Simulation summary

Within LDA, Ti8Fe6IrRh in #139 (remark: doubtful: it includes the strain energy of another functional's geometry) is found to have a formation energy of -0.58 eV per atom. MgY2Ag in #119 was studied in HSE06, where its density of states within about 0.4 eV of the Fermi level equals 0.757 states/eV per atom. Cr4Al11 in #2 was studied in rSCAN, where its density of states within about 0.4 eV of the Fermi level equals 0.367 states/eV per atom, its spin polarisation near the Fermi level equals -51.58 % and its largest spin moment on one atom equals 2.219 μB. Within PBEsol, Sc4N2Te3 in #62 (+3% uniaxial strain along [100], other dimensions held) is found to have a calculated smallest direct gap of 0.890 eV. C2N4O4S3 in C2/c was studied in rVV10, where its mean electron effective mass equals 2.88 electron masses. Cs2Sn2O5 in #12 was studied in MACE-MPA-0 (machine-learned potential), where its volume equals 21.1 Å³ per atom. PbGe4SiN8 in #82 (-1.6% uniaxial strain along [001]) was studied in r2SCAN, where its volume equals 11.9 Å³ per atom. Within r2SCAN+D4, C5H5ClIN in #11 (-2.25% uniaxial strain along [001], other dimensions held) is found to have a hole mass (harmonic mean over directions) of 3.194 m_e. Cu2CdSiS4 in #31 (at 5 GPa) was studied in HSE06, where its longest distance from Cd to its first shell of neighbours equals 2.517 Å and its change in volume equals -5.768 %. Within r2SCANh, CdHfF6 in #123 (P4/mmm order with 33% unlike pairs) (remark: doubtful: it includes the strain energy of another functional's geometry) is found to have an energy relative to the Fm-3m order of 268.2 meV/atom. HfN in #189 (+3% biaxial strain in the (0001) plane) was studied in SOGGA, where its calculated band gap equals 0.00 eV. In experiments on unstrained HfN (Fm-3m), the band gap is 0 eV (a metal, no gap). RuNi3Cu4 in #35 was studied in HSE06 (remark: doubtful), where its volume equals 12.2 Å³ per atom.